DFT results

Formula & Symmetry & Theory & Result & experiment \\
\hline
trigonal Li2ReCl6 (lithium rhenium chloride) & #162 & DFT (r2SCAN) & calculated minimum direct band gap 1.69 eV & - \\
monoclinic TlCuFe2Se2S2 & #3 & hybrid DFT (HSE06) & calculated minimum direct band gap 1.89 eV; calculated E_gap with SO coupling 1.61 eV & - \\
monoclinic Fe5Ta3O15 (iron tantalum oxide) & #15 & hybrid DFT (HSE06) & calculated minimum direct band gap 3.33 eV & - \\
BaCd2(AsO4)2 & R-3 & hybrid DFT (HSE06) & calculated minimum direct band gap 3.80 eV & - \\
Bi2S5 & C2 & r2SCAN+rVV10 & calculated minimum direct band gap 0.78 eV & - \\
triclinic Gd2Cr3S12 (gadolinium chromium sulfide) & #2 & hybrid DFT (HSE06) & calculated minimum direct band gap 0.89 eV & - \\
rhombohedral Be7C2N2 & #160 & hybrid DFT (HSE06) & calculated minimum direct band gap 4.17 eV & - \\
Sn2GeAs4 & C2/m & r2SCAN+rVV10 & calculated minimum direct band gap 0.27 eV & - \\
trigonal CaAl2C2 (calcium aluminum carbide) & #164 & hybrid DFT (HSE06) & calculated minimum direct band gap 2.76 eV & - \\
hexagonal NbTeF2 & #191 & r2SCAN+rVV10 & calculated minimum direct band gap 0.42 eV & - \\
trigonal BaRu2O6 (barium ruthenium oxide) & #162 & hybrid DFT (HSE06) & calculated minimum direct band gap 2.27 eV & - \\
monoclinic LaYTiO5 (lanthanum yttrium titanium oxide) & #14 & DFT (r2SCAN) & calculated minimum direct band gap 3.03 eV & - \\
triclinic rhenium selenide sulfide & #2 & hybrid DFT (HSE06) & calculated minimum direct band gap 1.79 eV & ReSeS (alloy, P-1): optical gap = 1.39 eV (exciton peak in optical absorption) \\
B6O & R-3m & hybrid DFT (HSE06) & calculated minimum direct band gap 2.82 eV & - \\
orthorhombic LaFeSnO5 (lanthanum iron tin oxide) & #55 & r2SCAN+U+rVV10 & calculated minimum direct band gap 2.42 eV & - \\
orthorhombic Ba2Si5N8 & #31 & hybrid DFT (HSE06) & calculated minimum direct band gap 4.13 eV & optical gap = 4.0 eV (approximate, reflection spectra) \\